Computed values

DFT (PBEsol) run on NiSe (P63mc) finished: volume = 17.9 Å³/atom [measured: NiSe (P63/mmc): volume = 15.55 Å³/atom (diffraction)]
DFT (PBE) run on Ge2SiN4 (Cc) finished: volume = 11.1 Å³/atom
r2SCAN meta-GGA run on Y2In3AlN6 (Cm) finished: volume = 12.9 Å³/atom
DFT (PBEsol) run on gallium aluminum arsenide (Ga2AlAs3) (P-4m2), (110)-plane biaxial strain: +1.5% finished: volume = 23.4 Å³/atom
PBE+U run on Rb5FeO4 (Pmn21) finished: volume = 23.4 Å³/atom
rigid-ion Morse (force field) run on strontium tin oxide (SrSnO3) (R-3), [0001] axis strained uniaxially by -3% finished: volume = 14.6 Å³/atom [measured: unstrained SrSnO3 (Pnma): volume = 13.07 Å³/atom (diffraction)]
PET-OMAD-S (machine-learned potential) run on magnesium zinc tungsten oxide (MgZnW2O8) (P2), [001] axis strained uniaxially by +0.5% finished: volume = 11.0 Å³/atom
DFT (PBE) run on Sn (R-3) finished: volume = 32.1 Å³/atom [measured: Sn (I41/amd): volume = 27.06 Å³/atom (298 K, diffraction)]
GFN1-xTB (tight binding) run on Ag4FCl3 (P4/mmm) finished: volume = 20.2 Å³/atom
DFT (PBEsol) run on Ga3AsP2O12 (C2), (001)-plane biaxial strain: -0.8% finished: volume = 13.1 Å³/atom
vdW-DF-cx run on intermetallic PdAuAg6 (P4/mmm), (001)-plane biaxial strain: -0.8% finished: volume = 16.7 Å³/atom
PET-OMat-S (machine-learned potential) run on ordered Cd0.5Hg0.5Te (R3m) finished: volume = 36.7 Å³/atom